With SevenNet-l3i5+D3(BJ) (machine-learned potential), we obtain for Mg4Se3S in Pm-3m (+2.4% shear strain between [001] and [110]) a strain energy of 1.423 meV/atom and a shear stress component of 0.985 GPa.

Calculations on fluorite-type NiSi2 (under 3 GPa) with GFN1-xTB (tight binding) yield an atomic volume of 14.5 Å³/atom. When NiSi2 (Fm-3m) at ambient pressure is measured, the volume is 13.17 Å³/atom (diffraction).

With PBEsol0, we obtain for gamma-GaSe in R3m a calculated minimum direct energy gap of 2.060 eV. Measurements on GaSe (R3m) find a band gap of 2.1 eV (Photoluminescence).

With PET-OMat-S+D3(BJ) (machine-learned potential), we obtain for alpha-PbO2-type SnO2 in Pbcn a VRH shear modulus G of 79.22 GPa, a Young's modulus E in the Hill approximation of 206.5 GPa, an energy relative to the rutile phase of 12.28 meV/atom, a νH of 0.303, a polycrystalline longitudinal sound velocity of 6.398 km/s and an isotropic aggregate VS of 3.399 km/s. In experiments on SnO2 (P42/mnm), the shear modulus is 101.8 GPa (single crystal, average of measured elastic constants), the Young's modulus is 262 GPa (single crystal, Voigt-Reuss-Hill average of ultrasonic elastic constants), the Poisson's ratio is 0.291 (polycrystal, 293 K) and the transverse speed of sound is 3.75 km/s (polycrystal, ultrasonic). In experiments on SnO2 (rutile, P42/mnm), the longitudinal speed of sound is 7.02 km/s.

Calculations on Pb2ZrTiO6 in P4/mmm with GGA-PBE (remark: doubtful: it includes the strain energy of another functional's geometry) yield a formation energy of -2.33 eV per atom.

Calculations on TiSiO4 in No. 65 (+2.4% strain along the [100] axis, no transverse cell relaxation) with GGA-PBE yield a nearest-neighbor distance averaged over all atoms of 1.859 angstrom, a distance from silicon to the closest atom in its first coordination shell of 1.816 angstrom and a maximum first-shell bond length around silicon of 1.881 angstrom.

Calculations on GeAs2S2Te2 in I-4m2 with MACE-MPA-0 (machine-learned potential) yield an atomic volume of 23.8 Å³/atom.

With GGA-PBEsol, we obtain for TaMoN in No. 129 (-1.5% biaxial strain parallel to (110)) a near-Fermi-level density of states (DOS, window half-width ≈ 0.2 eV) of 0.248 states/eV per atom, a strain energy of 12.85 meV/atom and a mean in-plane stress σ∥ (positive = tensile) of -11.61 GPa.

Calculations on HfO2 in No. 164 with HSE06@PBE yield a calculated minimum direct energy gap of 6.702 eV. In experiments on HfO2 (phase not stated), the smallest direct gap is 5.9 eV.

With PBEsol+D3, we obtain for gamma-Si3N4 in Fd-3m (remark: doubtful: it includes the strain energy of another functional's geometry) a formation energy of -1.44 eV per atom. As measured, it has a formation enthalpy of -776 kJ/mol (powder, oxide melt drop solution calorimetry).

Calculations on rhombohedral BiFeO3 in No. 161 with GGA-PBE (remark: not the ground state) yield an atomic volume of 12.4 Å³/atom. As measured, it has a volume of 12.46 Å³/atom (298 K, diffraction).

Calculations on Ba4PbZr5O15 in No. 65 with MACE-MPA-0 (machine-learned potential) yield an atomic volume of 15.3 Å³/atom.

With PBEsol0, we obtain for AuBiCl4 in C2/m a calculated minimum direct energy gap of 2.418 eV.

Calculations on Al4PN3 in No. 215 with RPBE yield an atomic volume of 13.0 Å³/atom.

With LDA, we obtain for h-BN in No. 194 a calculated band gap of 3.13 eV. When it is measured, the band gap is 6.4 eV (hexagonal, approximate).

Calculations on ReNbMo2S8 in No. 187 with GGA-PBE yield a near-Fermi-level density of states (DOS, window half-width ≈ 0.4 eV) of 0.391 states/eV per atom, a spin polarization near the Fermi level of 10.73 % and a maximum local spin moment of 0.402 Bohr magnetons.

With PET-OMat-S (machine-learned potential), we obtain for Ga7AlSb8 in No. 115 a VRH shear modulus G of 29.63 GPa, a Young's modulus E in the Hill approximation of 73.18 GPa, an elastic constant C11 of 90.56 GPa, an elastic constant C12 of 15.75 GPa, an elastic constant C13 of 32.05 GPa and an elastic constant C33 of 73.52 GPa.

With PET-OMAD-S (machine-learned potential), we obtain for In4GaBP6 in No. 8 a K0 of 74 GPa.

Calculations on GeSi7 in No. 25 with GFN1-xTB (tight binding) yield an atomic volume of 22.3 Å³/atom.

With vdW-DF2, we obtain for GeSi2O6 in No. 5 (-3% biaxial strain parallel to (001)) a calculated band gap of 4.74 eV.

Calculations on HfNb3WC5 in R3m (+0.5% biaxial strain in the (0001) plane) with GGA-PBEsol yield a near-Fermi-level density of states (DOS, window half-width ≈ 0.2 eV) of 0.306 states/eV per atom, a strain energy of 1.033 meV/atom and a mean in-plane stress σ∥ (positive = tensile) of 3.017 GPa.

Calculations on tetragonal TaRu (+2% biaxial strain parallel to (001)) with GGA-PBE yield a unit-cell edge length a of 3.121 angstrom, a cell length c of 3.335 angstrom, a ρ_calc of 14.42 g/cm³, a nearest-neighbor distance averaged over all atoms of 2.766 angstrom, a distance from tantalum to the closest atom in its first coordination shell of 2.766 angstrom and a maximum first-shell bond length around tantalum of 3.335 angstrom. When unstrained TaRu (L1_0, P4/mmm) is measured, the density is 14.83 g/cm³. When unstrained TaRu (P4/mmm) is measured, a = 3.053, c = 3.389 Å (diffraction).

Calculations on Pb2MgH6 in No. 139 with rev-vdW-DF2 (remark: doubtful: it relaxed to a cell whose proportions differ from the given one's by over 8%) yield a formation energy of 0.44 eV per atom.

With r²SCAN, we obtain for Heusler MnPd2Ge in Fm-3m (remark: doubtful: it includes the strain energy of another functional's geometry) a formation energy of -0.43 eV per atom.